Computed values

formula  space group  case  method  remark  result  experiment
ordered InSeBr0.5I0.5  Cm  -  HSE06+D3  -  density 4.735 g/cm3; mean distance to the closest neighbouring atom 2.583 Å; unit-cell edge length a 15.36 Å; b-axis length 4.155 Å; c 7.372 Å; β (conventional cell) 117.6 °  -
LaScP2  P4/mmm  -  DFT (PBEsol)  -  density 4.483 g/cm3; mean distance to the closest neighbouring atom 2.818 Å; unit-cell edge length a 4.019 Å; c 5.636 Å; avg. NN distance at the Sc site (6 neighbors) 2.834 Å  -
BGa3P3Sb  P3m1  -  r2SCAN meta-GGA  -  density 4.523 g/cm3; mean distance to the closest neighbouring atom 2.263 Å; unit-cell edge length a 3.797 Å; c 12.78 Å; avg. NN distance at the B site (4 neighbors) 2.201 Å  -
CaPdSb2O6  R3  -  DFT (PBEsol)  -  density 5.692 g/cm3; mean distance to the closest neighbouring atom 2.044 Å; unit-cell edge length a 5.792 Å; c 14.64 Å; avg. NN distance at the Sb site (6 neighbors) 2.393 Å  -
ScZrZn2  Amm2  -  DFT (PBEsol)  -  density 6.066 g/cm3; mean distance to the closest neighbouring atom 2.706 Å; unit-cell edge length a 4.210 Å; b-axis length 3.269 Å; c 10.62 Å; avg. NN distance at the Sc site (13 neighbors) 3.052 Å  -
VRuCu2  P4/mmm  -  r2SCAN meta-GGA  -  density 9.373 g/cm3; mean distance to the closest neighbouring atom 2.459 Å; unit-cell edge length a 3.478 Å; c 4.089 Å; avg. NN distance at the Cu site (12 neighbors) 2.609 Å  -
MgMnO3  R-3  -  r2SCAN meta-GGA  not the ground state  density 4.392 g/cm3; mean distance to the closest neighbouring atom 1.913 Å; unit-cell edge length a 4.931 Å; c 13.71 Å; avg. NN distance at the Mg site (6 neighbors) 2.090 Å  a = 4.945, c = 13.73 Å (ilmenite, 298 K)
AlSb  P42/mnm  -  HSE06 hybrid DFT  -  density 3.998 g/cm3; mean distance to the closest neighbouring atom 2.659 Å; unit-cell edge length a 7.516 Å; c 4.375 Å; avg. NN distance at the Sb site (4 neighbors) 2.675 Å  AlSb (zincblende, F-43m): density = 4.22 g/cm³
Li2O  Fm-3m  -1% uniaxial strain along [001]  DFT (PBEsol)  -  density 2.075 g/cm3; mean distance to the closest neighbouring atom 1.980 Å; min. Li–1NN distance 1.980 Å; first-shell Li bond distance (max.) 1.980 Å; average Poisson strain 0.099 %  unstrained Li2O (fluorite, Fm-3m): density = 2.01 g/cm³ (X-ray)
MnCuF6  R-3  -  r2SCAN meta-GGA  not the ground state  density 4.202 g/cm3; mean distance to the closest neighbouring atom 1.836 Å; unit-cell edge length a 4.915 Å; c 13.17 Å; avg. NN distance at the Cu site (6 neighbors) 1.980 Å  -
Sr2ScAlO6  Fm-3m  -  r2SCAN meta-GGA  -  density 4.654 g/cm3; mean distance to the closest neighbouring atom 2.078 Å; unit-cell edge length a 7.883 Å; avg. NN distance at the Sc site (6 neighbors) 2.064 Å  -
Rh3Pt6Zn2Cd  C2/m  -  r2SCAN meta-GGA  -  density 16.14 g/cm3; mean distance to the closest neighbouring atom 2.713 Å; unit-cell edge length a 7.836 Å; b-axis length 7.702 Å; c 6.199 Å; β (conventional cell) 108.7 °  -
B6P2AsSb3  P3m1  -  r2SCAN meta-GGA  -  density 5.162 g/cm3; mean distance to the closest neighbouring atom 2.081 Å; unit-cell edge length a 3.504 Å; c 17.15 Å; avg. NN distance at the B site (4 neighbors) 2.147 Å  -
RbLiTe  P-6m2  -  DFT (PBEsol)  -  density 3.649 g/cm3; mean distance to the closest neighbouring atom 3.072 Å; unit-cell edge length a 4.723 Å; c 5.182 Å; avg. NN distance at the Te site (3 neighbors) 2.727 Å  -
InB3As2Sb2  P-4m2  -  r2SCAN meta-GGA  -  density 5.832 g/cm3; mean distance to the closest neighbouring atom 2.266 Å; unit-cell edge length a 3.739 Å; c 11.01 Å; avg. NN distance at the As site (2 neighbors) 2.179 Å  -
Al4Si4TeS3  Pm  -  r²SCAN+rVV10  -  density 2.659 g/cm3; mean distance to the closest neighbouring atom 2.359 Å; unit-cell edge length a 6.518 Å; b-axis length 3.780 Å; c 11.46 Å; β (conventional cell) 100.9 °  -
ZrRh2Au  P4/mmm  -  r2SCAN meta-GGA  -  density 12.84 g/cm3; mean distance to the closest neighbouring atom 2.796 Å; unit-cell edge length a 4.098 Å; c 3.804 Å; avg. NN distance at the Au site (12 neighbors) 2.830 Å  -
SrTiN2  P4/nmm  -  DFT (PBEsol)  -  density 4.778 g/cm3; mean distance to the closest neighbouring atom 2.066 Å; unit-cell edge length a 3.855 Å; c 7.646 Å; average distance from the Sr site to its first coordination shell 2.579 Å  a = 3.882, c = 7.701 Å (powder, diffraction)
Ti2MoSn  Cmcm  -  r2SCAN meta-GGA  -  density 7.520 g/cm3; mean distance to the closest neighbouring atom 2.721 Å; unit-cell edge length a 6.264 Å; b-axis length 9.514 Å; c 4.600 Å; avg. NN distance at the Mo site (14 neighbors) 2.977 Å  -
NbTaAl10  P312  -  r2SCAN meta-GGA  -  density 4.706 g/cm3; mean distance to the closest neighbouring atom 2.782 Å; unit-cell edge length a 4.977 Å; c 8.944 Å; avg. NN distance at the Ta site (12 neighbors) 2.826 Å  -
BaBeSi  Pnma  -  r2SCAN meta-GGA  -  density 3.773 g/cm3; mean distance to the closest neighbouring atom 2.575 Å; unit-cell edge length a 7.732 Å; b-axis length 3.925 Å; c 10.12 Å; avg. NN distance at the Be site (4 neighbors) 2.279 Å  -
NiGeF6  R-3  -  DFT (PBEsol)  -  density 4.396 g/cm3; mean distance to the closest neighbouring atom 1.838 Å; unit-cell edge length a 4.942 Å; c 13.14 Å; avg. NN distance at the Ni site (4 neighbors) 1.992 Å  -
Rb2AuCuTe2  P-6m2  -  r2SCAN meta-GGA  -  density 5.807 g/cm3; mean distance to the closest neighbouring atom 3.032 Å; unit-cell edge length a 4.628 Å; c 10.59 Å; avg. NN distance at the Rb site (12 neighbors) 3.761 Å  -
HfZn3  I4/mmm  -  r2SCAN meta-GGA  -  density 9.906 g/cm3; mean distance to the closest neighbouring atom 2.732 Å; average distance from Zn to its 12 nearest neighbors 2.872 Å  -
H2Pb2SOI2  Cm  -  r²SCAN+rVV10  -  density 6.064 g/cm3; mean distance to the closest neighbouring atom 1.950 Å; unit-cell edge length a 13.87 Å; b-axis length 4.233 Å; c 8.128 Å; β (conventional cell) 124.5 °  -
ReVS3Se  P3m1  -  r²SCAN+D3(BJ)  -  density 6.548 g/cm3; mean distance to the closest neighbouring atom 2.381 Å; unit-cell edge length a 3.196 Å; c 11.82 Å; avg. NN distance at the Re site (6 neighbors) 2.444 Å  -
Ag2CdPbS2Se2  Fmm2  -  r2SCAN meta-GGA  -  density 5.822 g/cm3; mean distance to the closest neighbouring atom 2.564 Å; unit-cell edge length a 8.318 Å; b-axis length 8.535 Å; c 12.17 Å; avg. NN distance at the Pb site (4 neighbors) 2.617 Å  -
Li3H3I2ClBr3  Cm  -  r2SCAN meta-GGA  -  density 2.954 g/cm3; mean distance to the closest neighbouring atom 1.999 Å; unit-cell edge length a 7.279 Å; b-axis length 12.76 Å; c 7.560 Å; β (conventional cell) 117.7 °  -
ordered ZnS0.8Se0.2  R3m  -  r2SCAN meta-GGA  -  density 4.396 g/cm3; mean distance to the closest neighbouring atom 2.342 Å; unit-cell edge length a 3.849 Å; c 47.17 Å; avg. NN distance at the Zn site (4 neighbors) 2.358 Å  -
Cd2MgSTe2  Imm2  -  r2SCAN meta-GGA  -  density 4.813 g/cm3; mean distance to the closest neighbouring atom 2.671 Å; unit-cell edge length a 4.457 Å; b-axis length 4.482 Å; c 18.53 Å; avg. NN distance at the Mg site (4 neighbors) 2.644 Å  -
GaP  P42/mnm  -  HSE06 hybrid DFT  -  density 3.883 g/cm3; mean distance to the closest neighbouring atom 2.350 Å; unit-cell edge length a 6.673 Å; c 3.869 Å; average distance from P to its 4 nearest neighbors 2.372 Å  GaP (zinc blende, F-43m): density = 4.138 g/cm³
Y2Pt3PdSi2  P3m1  -  r2SCAN meta-GGA  -  density 10.62 g/cm3; mean distance to the closest neighbouring atom 2.637 Å; unit-cell edge length a 4.237 Å; c 9.311 Å; avg. NN distance at the Si site (6 neighbors) 2.548 Å  -